DFT results

At the r2SCAN level, Cr1 F3 O1 Tl1 (space group P2₁) shows a magnetization M of 0.33 Bohr magnetons per atom.
At the PBEsol level, Fe3Co2 (space group I4/mmm) (+0.75% biaxial strain in the (001) plane) shows a magnetization M of 2.27 Bohr magnetons per atom.
According to LDA, FePtNi6 (space group Pmm2) has a magnetization M of 0.82 Bohr magnetons per atom.
At the PBEsol level, Co3Ni3Cd2C2 (space group P4mm) (+1.5% biaxial strain in the (110) plane) shows a magnetization M of 0.11 Bohr magnetons per atom.
According to PBEsol, Fe1 Mn1 Pt6 (space group P4/mmm) has a magnetization M of 1.07 Bohr magnetons per atom.
According to r2SCAN, a 2D slab of Br4 Fe1 Mn1 (+4% uniaxial strain in its plane, at right angles to a shortest lattice vector, other dimensions held) has a magnetization M of 1.50 Bohr magnetons per atom.
According to PBEsol, Co3 Ni1 (space group P6₃/mmc) has a magnetization M of 1.36 Bohr magnetons per atom.
According to r2SCAN, F6 Li1 Sr1 V1 (space group P3̄1c) has a magnetization M of 0.22 Bohr magnetons per atom.
At the RPBE level, NiRhCo2 (space group R-3m) shows a magnetization M of 1.20 Bohr magnetons per atom.
Experiment gives Fe3Pt (Pm-3m) a saturation moment per atom of 2.15 μB. According to LDA, L12 Fe₃Pt (space group Pm3̄m) has a magnetization M of 1.53 Bohr magnetons per atom.
At the PBEsol level, Cu1 Gd2 S4 (space group I4/mmm) shows a magnetization M of 1.99 Bohr magnetons per atom.
At the HSE06 level, NaMnH3 (space group Pm-3m) (-0.75% biaxial strain in the (111) plane) (remark: not the ground state) shows a magnetization M of 0.00 Bohr magnetons per atom.